Q: What does PBE+D3(BJ) give for Ti2Sn2S7Se (P3m1) (-1.2% uniaxial strain along [1-100])?
A: The length of lattice vector a is 3.511 Å, the unit cell dimension c is 23.23 Å, the volumetric mass density is 4.231 g cm⁻³, the mean NN distance is 2.494 Å, the shortest Ti–neighbor distance in the first coordination shell is 2.411 Å and the d_max from Ti to its first coordination shell is 2.593 Å.

Task: estimate the DFT (PBEsol) result for low cristobalite (silica) (+0.75% biaxial strain parallel to (001)) (remark: without LO-TO splitting).
Answer: highest-frequency Γ mode without LO–TO splitting 1187 cm^-1
Experiment gives unstrained SiO2 (P41212) a highest zone-centre phonon of 1196 cm⁻¹ (powder, infrared spectroscopy).

Task: estimate the r2SCAN+rVV10 result for monoclinic Al₃GaO₈Zn₂ (Cm).
Answer: electron band mass 0.32 mₑ

Q: What does DFT (PBEsol) give for cubic N₄NbSc₃ (Pm3̄m)?
A: The calculated band-gap energy is 0.0 eV.

Q: What does PET-MAD-S 1.6 (machine-learned potential) give for SiGe (Imm2)?
A: The volume is 21 Å^3/atom.

Task: estimate the DFT (PBEsol) result for rhombohedral ordered SnS₁.₇₅Se₀.₂₅ (R3m) (+2.4% biaxial strain parallel to (0001)).
Answer: (0001) out-of-plane strain -1.064 %

Task: estimate the PBE+U result for Zn2V2Ta2O9 (P-3c1).
Answer: length of lattice vector a 5.284 Å and unit cell dimension c 14.49 Å

Q: What does MACE-MPA-0 (machine-learned potential) give for trigonal Co₃Mn₂Pd (P3m1)?
A: The compression modulus is 120 GPa.

Q: What does DFT (PBEsol) give for zinc-blende germanium carbide (remark: doubtful: it includes the strain energy of another functional's geometry)?
A: The energy relative to the Cm phase is -304.9 meV per atom.

Task: estimate the DFT-LDA result for tetragonal C₂Co₃Mg₂Ni₃ (P4mm).
Answer: volumetric mass density 6.893 g cm⁻³, mean NN distance 1.999 Å, length of lattice vector a 3.713 Å and unit cell dimension c 7.434 Å

Q: What does PET-OMat-S (machine-learned potential) give for Ta2TiVB4 (P2/m)?
A: The lowest Γ-point phonon frequency excluding acoustic modes (imaginary reported as negative) is 143.5 cm^-1.

Task: estimate the PET-OMat-S (machine-learned potential) result for GeHf3C3Sn (P3m1).
Answer: formation energy per atom 0.1 eV per atom

Task: estimate the PET-MAD-S 1.6 (machine-learned potential) result for TiVSi2 (Immm).
Answer: formation energy per atom -0.4 eV per atom

Q: What does DFT-LDA give for IrCo (R-3m) (+1.2% uniaxial strain along [11-20])?
A: The DOS near E_F (about ±0.4 eV) is 1.291 states/eV per atom, the largest local spin magnetic moment μ_spin is 1.320 Bohr magnetons, the elastic strain energy is 2.755 meV per atom and the uniaxial normal stress (compression negative) is 5.974 GPa.

Task: estimate the DFT (PBEsol) result for rhombohedral Cd₂MgO₄Zn (R3m).
Answer: calculated direct gap E_g,dir 0.254 eV

Task: estimate the MACE-MPA-0 (machine-learned potential) result for GaPt7 (Fm-3m).
Answer: compression modulus 237 GPa

Q: What does DFT (PBE) give for orthorhombic AlPt₃SiZn₃ (Amm2)?
A: The DOS near E_F (about ±0.2 eV) is 0.279 states/eV per atom.

Q: What does DFT-LDA give for orthorhombic Hg₂Te₃Zn (Imm2)?
A: The volume is 31 Å^3/atom.

Q: What does PET-OMat-S (machine-learned potential) give for cubic gallium nitride (+2.4% biaxial strain parallel to (110))?
A: The lowest Γ-point phonon frequency excluding acoustic modes (imaginary reported as negative) is 468.5 cm^-1.

Q: What does DFT (r2SCAN) give for a 2D slab of ordered In₀.₅Ga₀.₅S (biaxial in-plane strain ε = +1%) (remark: without LO-TO splitting)?
A: The highest-frequency Γ mode without LO–TO splitting is 327 cm^-1.

Q: What does WC give for rhombohedral PbS₂Zn (R3̄m) (remark: without LO-TO splitting)?
A: The highest-frequency Γ mode without LO–TO splitting is 279 cm^-1.

Q: What does PW91 give for GaAlO3 (R3c) (+0.5% biaxial strain in the (0001) plane)?
A: The electron band mass is 0.34 mₑ.

Q: What does DFT (PBEsol) give for a sheet of YCl (-1.2% biaxial strain in its plane)?
A: The DOS near E_F (about ±0.2 eV) is 1.444 states/eV per atom, the elastic strain energy is 1.812 meV per atom and the avg. in-plane σ_2D (tension > 0) is -1.042 N/m.

Task: estimate the DFT (PBEsol) result for tetragonal CaO₆PbRu₂ (I4̄2m) (constrained to the SrPbRu₂O₆ lattice).
Answer: DOS near E_F (about ±0.2 eV) 0.654 states/eV per atom, spin polarization P close to the Fermi level -31.17 % and largest local spin magnetic moment μ_spin 0.783 Bohr magnetons